Calculated properties

Within rev-vdW-DF2, SiC (P3m1) is found to have a volume of 11 Å³/atom. As measured, SiC (R3m) has a volume of 10.36 Å³/atom (diffraction).